DFT results

Task: estimate the HSE06 result for orthorhombic Ac2RaS4 (Pnma).
Answer: calculated E_gap 3.1 eV

Task: estimate the HSE06 result for Ba2CdWO6 (I4/m).
Answer: calculated E_gap 4.6 eV

Q: What does GW (G0W0 from HSE06) give for SrCaPb (Pnma) (start: HSE06)?
A: The calculated E_gap is 0.8 eV.

Task: estimate the r²SCAN result for RbCd2Bi2 (I4/mmm).
Answer: calculated E_gap 0.0 eV

Q: What does HSE06 give for monoclinic Na2O4PbSn (P2/c)?
A: The calculated E_gap is 2.9 eV.

Q: What does HSE06 give for cubic S4TaTl3 (I-43m)?
A: The calculated E_gap is 3.3 eV.
When S4TaTl3 (I-43m) is measured, the optical gap is 2.6 eV (optical transmittance edge).

Task: estimate the r²SCAN result for orthorhombic GdLaRhTe3 (Cmcm).
Answer: calculated E_gap 0.0 eV

Task: estimate the HSE06 result for orthorhombic CuTe2Y (Pnma).
Answer: calculated E_gap 1.2 eV
Experiment gives CuTe2Y (low-temperature trigonal, P-3m1) a band gap of 0.6 eV (ceramic).

Q: What does r²SCAN give for BeMnN2 (I-42d)?
A: The calculated E_gap is 0.0 eV.

Q: What does HSE06 give for NaCu2VSe4 (P-42m)?
A: The calculated E_gap is 1.6 eV.

Task: estimate the HSE06 result for rhombohedral LaO2Rb (R-3m).
Answer: calculated E_gap 4.8 eV

Q: What does r²SCAN give for stannite-type CuInMn2Se4?
A: The calculated E_gap is 1.2 eV.